Computed values

the potassium gadolinium oxide KGdO2 (space group R-3m) was studied in r2SCAN, where its cell volume per atom equals 16.6 Å3/atom. Within r2SCAN, the lanthanum platinum silicide La5Pt2Si2 (space group Cmce) is found to have a cell volume per atom of 27.3 Å3/atom. Measurements on NiAl (Pm-3m) find a volume of 11.96 Å³/atom (diffraction). Within r2SCAN, the Ni-Al compound NiAl (space group C2/m) is found to have a cell volume per atom of 11.9 Å3/atom. Within r2SCAN, Ti3BBi (space group P63/mmc) is found to have a cell volume per atom of 16.2 Å3/atom. Within r2SCAN+rVV10, PbB2Br8 (space group C2/c) is found to have a cell volume per atom of 29.1 Å3/atom. the nickel germanide NiGe64 (space group R-3m) was studied in r2SCAN, where its cell volume per atom equals 22.6 Å3/atom. Within r2SCAN, Ba2HgB2S6 (space group C2/m) is found to have a cell volume per atom of 23.9 Å3/atom. In the lab, BaMnSnS4 (Fdd2) shows a volume of 26.95 Å³/atom (diffraction). Within r2SCAN+rVV10, the barium manganese tin sulfide BaMnSnS4 (space group Fdd2) is found to have a cell volume per atom of 27.0 Å3/atom. the lithium plutonium chloride LiPu2Cl6 (space group P21/c) was studied in r2SCAN+rVV10, where its cell volume per atom equals 22.9 Å3/atom. Nb3InSn (space group P21/m) was studied in r2SCAN, where its cell volume per atom equals 19.4 Å3/atom. Within r2SCAN+rVV10, Fr4VS4 (space group P42/nmc) is found to have a cell volume per atom of 37.5 Å3/atom. the rubidium strontium tungsten oxide Rb2Sr2WO6 (space group C2/m) was studied in r2SCAN, where its cell volume per atom equals 18.6 Å3/atom. the Mn-Pd-In compound MnPd5In2 (space group Fmmm) was studied in r2SCAN, where its cell volume per atom equals 16.1 Å3/atom. Within r2SCAN+rVV10, the lithium calcium lanthanum telluride LiCa2LaTe4 (space group P2/m) is found to have a cell volume per atom of 32.0 Å3/atom. the Hf-Zr-Rh compound HfZr4Rh (space group C2/m) was studied in r2SCAN, where its cell volume per atom equals 21.0 Å3/atom. Within r2SCAN, the calcium palladium gold arsenide Ca2PdAuAs2 (space group P-6m2) is found to have a cell volume per atom of 22.0 Å3/atom. Within r2SCAN, Ca2PF (space group Pmmn) is found to have a cell volume per atom of 21.2 Å3/atom. Measurements on Na3B3O5(OH)2 (Pnma) find a volume of 10.16 Å³/atom (diffraction). Na3B3O5(OH)2 (space group Pnma) was studied in r2SCAN, where its cell volume per atom equals 10.0 Å3/atom. the tantalum cobalt boride TaCo4B2 (space group Cmmm) was studied in r2SCAN, where its cell volume per atom equals 9.9 Å3/atom. Sc4GeAs3 (space group Pm-3m) was studied in r2SCAN, where its cell volume per atom equals 20.6 Å3/atom. Within r2SCAN+rVV10, the silver telluride Ag3Te2 (space group P4mm) is found to have a cell volume per atom of 24.4 Å3/atom. the Pt-Cu-Ga compound PtCuGa2 (space group P-1) was studied in r2SCAN, where its cell volume per atom equals 15.4 Å3/atom. the thulium cobalt phosphide Tm2Co12P7 (space group P-6) was studied in r2SCAN, where its cell volume per atom equals 11.6 Å3/atom. Within r2SCAN, the Ir-Pd-Al compound IrPd4Al5 (space group P4/mmm) is found to have a cell volume per atom of 14.0 Å3/atom.